DFT results

formula; space group; case; functional; result; measured
MgZn₂Se₂Te; P3m1; -; DFT-r2SCAN; "a 4.177 angstrom; lattice constant c 20.59 angstrom"; -
Co₇B₃; P6₃mc; -; DFT-r2SCAN; "a 6.963 angstrom; lattice constant c 4.284 angstrom"; -
Sc₃GeS₂; P3̄m1; -; DFT-r2SCAN; "a 3.761 angstrom; lattice constant c 9.264 angstrom; mass per unit volume 3.975 g cm⁻³; nearest-neighbor distance averaged over all atoms 2.648 angstrom; average distance from Ge to its 6 nearest neighbors 2.665 angstrom"; -
auricupride (AuCu₃); -; substitutional Co impurity at the Au site, 1-in-8 replacement; DFT-r2SCAN; "a 3.717 angstrom; mean dopant–neighbour distance over the 12 closest atoms 2.569 angstrom; relative change in mean atomic volume -1.315 %"; -
Sn2Nb2O7; C2/m; Ga substituting for Sn, 12.5% Ga; DFT-HSE06; "a 7.968 angstrom; lattice parameter b 7.931 angstrom; lattice constant c 5.326 angstrom; mean dopant–neighbour distance over the 4 closest atoms 2.045 angstrom; relative change in mean atomic volume 5.028 %"; -
IrSb2; P21/c; -; DFT-r2SCAN; "a 6.647 angstrom; lattice parameter b 6.593 angstrom; lattice constant c 6.747 angstrom; mass per unit volume 10.78 g cm⁻³; nearest-neighbor distance averaged over all atoms 2.637 angstrom; angle between the a and c axes of the conventional cell 114.8 °"; a = 6.6, b = 6.5, c = 6.7 Å (on the paper's own axes), density 10.98 g/cm³ (300 K)
Ba₂Au₄AlGe₃; P4̄m2; substitutional Sr impurity at the Ba site, dopant: Sr, 25%; DFT-r2SCAN; "a 4.551 angstrom; lattice constant c 10.77 angstrom; mean dopant–neighbour distance over the 16 closest atoms 3.476 angstrom; relative change in mean atomic volume -1.513 %"; -
elemental silicon-III; -; substitutional vanadium atom, 1-in-64 replacement; DFT-r2SCAN; "a 6.639 angstrom; mean dopant–neighbour distance over the 4 closest atoms 2.481 angstrom; relative change in mean atomic volume -0.325 %"; -
gamma-tellurium(IV) oxide; P2₁2₁2₁; substitutional H impurity at the O site (next to 1 Te), 1-in-16 replacement; DFT-HSE06; "a 4.475 angstrom; lattice parameter b 4.928 angstrom; lattice constant c 8.935 angstrom; mean shortest interatomic distance from the doping site 1.958 angstrom; relative change in mean atomic volume 1.140 %"; -
Al₂SnO₅; Cmcm; substitutional vanadium impurity at the Sn site, 1-in-6 replacement; DFT-r2SCAN; "a 3.618 angstrom; lattice parameter b 9.537 angstrom; lattice constant c 10.02 angstrom; mean dopant–neighbour distance over the 6 closest atoms 1.977 angstrom; relative change in mean atomic volume -1.255 %"; -
ScGaAlN₃; Cmc2₁; substitutional Mg impurity at the Sc site, 1-in-4 replacement; DFT-r2SCAN; "a 3.236 angstrom; lattice parameter b 17.37 angstrom; lattice constant c 5.028 angstrom; mean dopant–neighbour distance over the 4 closest atoms 2.097 angstrom; relative change in mean atomic volume -0.892 %"; -
Ti3TaNb; C2/m; -; DFT-r2SCAN; "a 16.76 angstrom; lattice parameter b 3.346 angstrom; lattice constant c 6.466 angstrom; mass per unit volume 7.894 g cm⁻³; nearest-neighbor distance averaged over all atoms 2.789 angstrom; angle between the a and c axes of the conventional cell 104.4 °"; -
Cs₂MgSnTe₄; I4̄2m; substitutional Rb impurity at the Cs site, 1-in-8 replacement; DFT-r2SCAN; "a 9.246 angstrom; lattice constant c 7.477 angstrom; mean dopant–neighbour distance over the 10 closest atoms 3.876 angstrom; relative change in mean atomic volume -0.980 %"; -
Hf₂Zr₂WC₅; R3m; substitutional Ti impurity at the Hf site (site 2 of 2), dopant: Ti, 25%; DFT-r2SCAN; "a 3.234 angstrom; lattice constant c 39.66 angstrom; mean dopant–neighbour distance over the 6 closest atoms 2.235 angstrom; relative change in mean atomic volume -1.837 %"; -
ordered In₀.₆Ga₀.₄N; I4̄m2; -; DFT-r2SCAN; "a 3.378 angstrom; lattice constant c 24.16 angstrom"; -
M-type gadolinium orthotantalate; C2/c; substitutional N impurity at the O site (3-fold site), 1-in-16 replacement; DFT-PBEsol; "a 7.043 angstrom; lattice parameter b 11.04 angstrom; lattice constant c 5.077 angstrom; mean shortest interatomic distance from the doping site 1.929 angstrom; relative change in mean atomic volume 0.725 %"; -
TaW₄S₈Se₂; P1; substitutional As impurity at the Se site (site 2 of 2), 1-in-4 replacement; r2SCAN+D3(BJ); "a 3.236 angstrom; lattice parameter b 6.407 angstrom; lattice constant c 14.13 angstrom; mean dopant–neighbour distance over the 3 closest atoms 2.513 angstrom; relative change in mean atomic volume -0.855 %"; -
Ba₂YZrO₆; C2/m; -; DFT-r2SCAN; "a 10.52 angstrom; lattice parameter b 6.069 angstrom; lattice constant c 6.109 angstrom"; -
Ca₈PtIn₂; C2/m; -; DFT-r2SCAN; "a 18.71 angstrom; lattice parameter b 5.427 angstrom; lattice constant c 7.212 angstrom; mass per unit volume 3.567 g cm⁻³; nearest-neighbor distance averaged over all atoms 3.091 angstrom; angle between the a and c axes of the conventional cell 108.6 °"; -
MnHgC4N4S4; I-4; -; DFT-r2SCAN; "a 11.35 angstrom; lattice constant c 4.426 angstrom"; a = 11.31, c = 4.254 Å (X-ray diffraction)
RbSr₂O₆I; R3̄; substitutional S impurity at the I site, 1-in-4 replacement; DFT-HSE06; "a 6.245 angstrom; lattice constant c 14.29 angstrom; mean dopant–neighbour distance over the 6 closest atoms 1.666 angstrom; relative change in mean atomic volume -3.366 %"; -
NbRhCo₂; P4/mmm; substitutional Cu impurity at the Rh site, 1-in-8 replacement; DFT-r2SCAN; "a 3.721 angstrom; lattice constant c 3.640 angstrom; mean dopant–neighbour distance over the 12 closest atoms 2.598 angstrom; relative change in mean atomic volume -0.531 %"; -
Na₂SnF₆ (sodium hexafluorostannate(IV)); P3̄1m; substitutional Mg impurity at the Na site, 1-in-6 replacement; DFT-r2SCAN; "a 5.389 angstrom; lattice constant c 4.706 angstrom; mean dopant–neighbour distance over the 6 closest atoms 2.046 angstrom; relative change in mean atomic volume -2.213 %"; -
PdSe2O5; C2/c; Sb substituting for Se, 1 in 8; r2SCAN+rVV10; "a 12.34 angstrom; lattice parameter b 5.485 angstrom; lattice constant c 7.272 angstrom; mean dopant–neighbour distance over the 3 closest atoms 1.985 angstrom; relative change in mean atomic volume 1.405 %"; -
Ni₃Sb₂As₂; P2₁/c; substitutional Co impurity at the Ni site (8-fold site), 1-in-12 replacement; DFT-r2SCAN; "a 6.137 angstrom; lattice parameter b 6.405 angstrom; lattice constant c 6.329 angstrom; mean dopant–neighbour distance over the 8 closest atoms 2.512 angstrom; relative change in mean atomic volume -0.172 %"; -
Y₆BiSe₅; C2/m; substitutional Cl impurity at the Se site (site 2 of 3), 1-in-15 replacement; DFT-r2SCAN; "a 7.162 angstrom; lattice parameter b 12.43 angstrom; lattice constant c 7.214 angstrom; mean dopant–neighbour distance over the 6 closest atoms 3.127 angstrom; relative change in mean atomic volume 0.225 %"; -
antiferrodistortive strontium titanium trioxide; -; substitutional Rh impurity at the Ti site, 1-in-8 replacement; DFT-r2SCAN; "a 5.519 angstrom; lattice constant c 7.867 angstrom; mean dopant–neighbour distance over the 6 closest atoms 1.980 angstrom; relative change in mean atomic volume 0.046 %"; -
zincblende gallium mononitride; -; substitutional Pt impurity at the Ga site, 1-in-27 replacement; DFT-r2SCAN; "a 4.512 angstrom; mean dopant–neighbour distance over the 4 closest atoms 2.100 angstrom; relative change in mean atomic volume 0.963 %"; -
cubic antiperovskite La₃AlN; -; substitutional Ga impurity at the Al site, 1-in-8 replacement; DFT-r2SCAN; "a 5.098 angstrom; mean dopant–neighbour distance over the 12 closest atoms 3.599 angstrom; relative change in mean atomic volume -0.224 %"; -
Pd₁₅SiAl₁₆; Fm3̄m; -; DFT-r2SCAN; a 12.22 angstrom; -
ThRh4B4; P42/nmc; -; DFT-PBEsol; "a 5.332 angstrom; lattice constant c 7.494 angstrom"; a = 5.356, c = 7.538 Å (single crystal, 293 K, single-crystal X-ray diffraction)
Cu₂GeSeTe₂; Cm; -; DFT-r2SCAN; "a 7.107 angstrom; lattice parameter b 12.41 angstrom; lattice constant c 4.241 angstrom; mass per unit volume 5.904 g cm⁻³; nearest-neighbor distance averaged over all atoms 2.474 angstrom; average distance from Se to its 4 nearest neighbors 2.473 angstrom"; -